At the HSE level, Y2O2S (P63/mmc) shows a calculated smallest direct gap of 4.12 eV and a calculated band gap in the presence of spin-orbit coupling of 3.94 eV. As measured, Y2O2S (P-3m1) has a band gap of 4.6 eV. According to HSE, Ag2AtF·H2O (P21) has a calculated smallest direct gap of 1.49 eV, a calculated band gap in the presence of spin-orbit coupling of 1.00 eV and a calculated spin-orbit-corrected direct band-gap energy of 1.00 eV. According to r²SCAN, Ag6Si2O7 (C2/m) has a calculated smallest direct gap of 0.51 eV. According to HSE, BaGeS3 (C2/m) has a calculated smallest direct gap of 3.22 eV and a calculated band gap in the presence of spin-orbit coupling of 3.20 eV. According to HSE, CrGeWO6 (P42nm) has a calculated smallest direct gap of 2.27 eV. According to HSE, C8H8N2OS (P-1) has a calculated smallest direct gap of 3.73 eV and a calculated band gap in the presence of spin-orbit coupling of 3.69 eV. At the HSE level, C15H14O4 (P-1) shows a calculated smallest direct gap of 4.05 eV and a calculated band gap in the presence of spin-orbit coupling of 4.02 eV. At the HSE level, C3H7O2N (P-1) shows a calculated smallest direct gap of 7.57 eV and a calculated band gap in the presence of spin-orbit coupling of 7.51 eV. At the HSE level, Na2TaVSe4 (P-6m2) shows a calculated smallest direct gap of 0.13 eV. According to HSE, LiSnVCl6 (P-31c) has a calculated smallest direct gap of 2.14 eV and a calculated band gap in the presence of spin-orbit coupling of 2.14 eV. According to HSE, Na3PuSb2Se6 (C2/m) has a calculated smallest direct gap of 2.13 eV. According to HSE, SrCuScTeSe2 (Cmcm) has a calculated smallest direct gap of 1.25 eV, a calculated band gap in the presence of spin-orbit coupling of 1.01 eV and a calculated spin-orbit-corrected direct band-gap energy of 1.12 eV. According to HSE, cubic perovskite KMnCl3 has a calculated smallest direct gap of 5.62 eV. According to HSE, K3AlTe3 (P21/c) has a calculated smallest direct gap of 3.12 eV, a calculated band gap in the presence of spin-orbit coupling of 2.90 eV and a calculated spin-orbit-corrected direct band-gap energy of 2.95 eV. At the HSE level, KAuS (Cmcm) shows a calculated smallest direct gap of 3.25 eV, a calculated band gap in the presence of spin-orbit coupling of 2.83 eV and a calculated spin-orbit-corrected direct band-gap energy of 3.08 eV. According to GW (G0W0 from r2SCAN), Mg2HgSe3 (Cc) has a calculated smallest direct gap of 2.69 eV, a quasiparticle residue at the top of the valence band of 0.77, a quasi-particle pole strength at the conduction band bottom of 0.80, a calculated band gap in the presence of spin-orbit coupling of 2.60 eV and a calculated spin-orbit-corrected direct band-gap energy of 2.60 eV. According to HSE, CdIr2O6 (P-31m) has a calculated smallest direct gap of 1.35 eV. According to r2SCAN+U, CoRuF6 (R-3) has a calculated smallest direct gap of 0.69 eV. According to HSE, LiMn(AsO4)(CO3) (P21) has a calculated smallest direct gap of 3.35 eV. At the HSE level, Sc2IrO6 (P42/mnm) shows a calculated smallest direct gap of 1.58 eV. At the HSE level, Na2HoTmS4 (P2/m) (remark: 4f levels left out) shows a calculated smallest direct gap of 3.24 eV. At the HSE level, KAsS3 (P21) shows a calculated smallest direct gap of 2.71 eV and a calculated band gap in the presence of spin-orbit coupling of 2.63 eV. At the HSE level, K3WO(SH)S3 (Pmn21) shows a calculated smallest direct gap of 3.27 eV, a calculated band gap in the presence of spin-orbit coupling of 3.25 eV and a calculated spin-orbit-corrected direct band-gap energy of 3.25 eV. At the HSE level, Rb2N2Se (C2/c) shows a calculated smallest direct gap of 2.65 eV and a calculated band gap in the presence of spin-orbit coupling of 2.44 eV.